First-principles data

crystal; symmetry; method; result; expt.
CdAl4As4S; R3m; hybrid DFT (HSE06); "computed direct band gap 2.42 eV; computed SOC-corrected band gap 2.14 eV"; -
hexagonal Li₂O₂; -; hybrid DFT (HSE06); computed direct band gap 4.44 eV; optical gap = 3.0 eV (powder, 295 K, UV/Vis diffuse reflectance)
SrReO₄; I4₁/a, no. 88; DFT (r2SCAN); "computed direct band gap 0.81 eV; computed SOC-corrected band gap 0.75 eV"; -
beta-SbO₂; -; hybrid DFT (HSE06); computed direct band gap 3.57 eV; SbO2 (Pna21): band gap = 3.26 eV (powder, UV-vis absorption at room temperature)
HfSe₂S; P2₁/m, no. 11; hybrid DFT (HSE06); computed direct band gap 1.27 eV; -
AlSI; P2₁/m, no. 11; hybrid DFT (HSE06); computed direct band gap 2.45 eV; -
SeOF₂; Pca2₁, no. 29; hybrid DFT (HSE06); computed direct band gap 5.50 eV; -
Ga₂AlN₃; Imm2, no. 44; hybrid DFT (HSE06); computed direct band gap 3.77 eV; Ga2AlN3 (alloy, P63mc): band gap = 4.09 eV (film, photoluminescence peak)